DFT results

When monoclinic Co2PtPdO4 [C2/m] (uniaxial strain ∥ [001]: +3%) is calculated with DFT-PBE, the distance from Pt to its farthest first-shell neighbor is 2.001 Å and the average transverse strain is -0.686 %.

When tetragonal SnTiPb2O6 [P4/mmm] is calculated with MACE-MPA-0+D3(BJ) (machine-learned potential) (remark: without LO-TO splitting), the ω_max(Γ) is 752 cm-1.

We ran DFT-PBEsol on cubic SnBaO3 [Pm-3m] (remark: without LO-TO splitting) and found that its ω_max(Γ) is 609 cm-1. When it is measured, the highest zone-centre phonon is 723 cm⁻¹ (cubic perovskite, single crystal, LO3 mode, flux-grown, far-IR spectroscopy).

When orthorhombic Mo2Hf2CN [Cmmm] ((010) biaxial strain, ε = +1%) is calculated with DFT-PBEsol, the volume is 13.9 Å^3/atom.

When monoclinic GeSi2O6 [C2/c] (at the lattice parameters of SnSi2O6) is calculated with DFT-PBE, the computed minimum direct energy gap is 2.994 eV.

When orthorhombic ordered Ba0.5Sr0.5ZrO3 [Amm2] is calculated with DFT-PBEsol, the electron band mass is 0.51 m₀.

We ran DFT-PBEsol on tetragonal ordered Al0.5Ga0.5N [P4/mmm] (uniaxial strain ∥ [110]: +1%) and found that its cell parameter a is 2.938 Å, its c is 4.131 Å, its ρ is 5.811 g/cc, its average nearest-neighbour interatomic distance is 2.064 Å, its shortest Al–neighbor distance in the first coordination shell is 2.064 Å and its distance from Al to its farthest first-shell neighbor is 2.091 Å.

We ran PET-OMat-S (machine-learned potential) on LaNi2Si2 [I4/mmm] and found that its formation energy per atom is -0.78 eV/atom.

When tetragonal CaF2 [P42/mnm] (P = 2.5 GPa) is calculated with PET-OMat-S (machine-learned potential), the volume is 15.9 Å^3/atom. In experiments on CaF2 (Fm-3m) at ambient pressure, the volume is 13.59 Å³/atom (diffraction).

We ran PET-OMat-S (machine-learned potential) on monoclinic NiCo2FeB2 [Cm] and found that its Hill shear modulus is 109.3 GPa, its polycrystalline Young's modulus (Hill) is 286.7 GPa, its polycrystalline Poisson's ratio ν (Hill average) is 0.311, its speed of sound (longitudinal, polycrystalline) is 7.056 km s⁻¹, its aggregate shear-wave velocity VS is 3.692 km s⁻¹ and its Debye temperature from elastic constants is 596.3 K.

When tetragonal PbTiBa2O6 [P4/mmm] (P = 2.5 GPa) is calculated with SevenNet-0 (machine-learned potential), the volume is 14.5 Å^3/atom.

When orthorhombic ordered Sn0.5Si0.25Ge0.25O2 [Pmmm] ((001) biaxial strain, ε = +2%) is calculated with PBE0@PBE, the computed minimum direct energy gap is 3.260 eV.

When tetragonal Al2PtRh [P4/mmm] is calculated with DFT (LDA), the electronic density of states near the Fermi level (within about 0.2 eV) is 0.412 states/eV per atom and the average Fermi velocity is 6.035 10⁵ m/s.

We ran DFT-PBEsol on cubic ordered Cd0.5Zn0.5In2O4 [F-43m] ((110) biaxial strain, ε = +2%) and found that its ρ is 6.710 g/cc, its average nearest-neighbour interatomic distance is 2.135 Å, its shortest Zn–neighbor distance in the first coordination shell is 2.059 Å, its distance from Zn to its farthest first-shell neighbor is 2.104 Å and its εzz (z normal to the (110) plane) is -1.830 %.

We ran DFT (LDA) on LiNbO2 [P63/mmc] (at 1.5 GPa) and found that its computed energy gap is 1.68 eV.

When In3TeSeS [Cm] (at 4.5 GPa) is calculated with HSE06@PBE, the computed minimum direct energy gap is 0.898 eV.